Computed values

- Sn2GeSiO8 (space group Pmmm), +4.5% shear strain between [010] and [100]: mBJ calculated E_g^dir 2.881 eV
- ZrCo3B2 (space group P6/mmm): PET-OMat-S (machine-learned potential) cell volume per atom 10.3 A^3/atom [experimental value: volume = 10.39 Å³/atom (diffraction)]
- B2 NiZr: PBE bulk modulus B_0 138 GPa
- CsGaOSe (space group Pmm2, orthorhombic): MACE-MPA-0 (machine-learned potential) cell volume per atom 26.2 A^3/atom